Computed values

GaB5N6 (P-62m), biaxial ε∥ = -1.6%, (11-20) plane by r2SCAN+D3(BJ) → volume 9.3 Å³/atom
TaTi3Si2Ge2 (Pmmm) by r2SCAN+rVV10 → density of states within about 0.2 eV of the Fermi level 0.542 states/eV per atom
SrHg2Si2 (I4/mmm) by GGA-PBE → formation energy -0.16 eV/atom
L10 FeNi (P4/mmm), +1% biaxial strain in the (001) plane by RPBE → density of states within about 0.2 eV of the Fermi level 0.601 states/eV per atom, mean Fermi velocity 4.879 10⁵ m/s, spin polarisation near the Fermi level -48.03 %, largest spin moment on one atom 2.679 μB [expt.: unstrained FeNi (alloy, Fm-3m): ordered moment 2.6 μB (for Fe, neutron diffuse scattering)]
Sc6InN7 (R-3m), [11-20] axis strained uniaxially by +1.5% by GGA-PBE (remark: doubtful: the gap is so narrow that the bands may be inverted) → hole mass (harmonic mean over directions) 0.398 m_e
TaNbO5 (Pm) by GW (G₀W₀@PBE) → calculated smallest direct gap 3.811 eV
W2MoSi6 (C2/m) by PET-OMat-S (machine-learned potential) → volume 13.6 Å³/atom
MgSnS3 (P1) by AM05 → volume 22.3 Å³/atom
Hf2ZrCN2 (P-3m1) by GGA-PBE → density of states within about 0.2 eV of the Fermi level 0.264 states/eV per atom
CuHfF6 (P-1), [100], [010] shear strain component = +3% by GGA-PBEsol → density of states within about 0.2 eV of the Fermi level 0.821 states/eV per atom, energy relative to the unstrained cell 1.343 meV/atom
Au5HCl4 (I4/mmm), P = 4.5 GPa by B3LYP → calculated band gap 1.41 eV
LiAgCuSe2 (C2/m) by SevenNet-0 (machine-learned potential) → volume 22.2 Å³/atom
fluorite MgF2 (Fm-3m) by PET-MAD-S 1.6 (machine-learned potential) → formation energy -3.70 eV/atom [expt.: MgF2 (P42/mnm): formation enthalpy -1123.4 kJ/mol (298 K)]
Ga3NPAs (Imm2) by GGA-PBEsol → density 5.185 g/cm³, mean distance to the nearest neighbour 2.208 Å, lattice constant a 3.695 Å, lattice constant b 3.697 Å, lattice constant c 15.43 Å
delta′-LiAl3 (Pm-3m), +1.5% uniaxial strain along [111] by GGA-PBE → calculated band gap 0.00 eV
MoSe2 (molybdenum(IV) selenide), two-dimensional (2D) nanosheet, in-plane εxx = εyy = +1% by r²SCAN → ionization potential 5.62 eV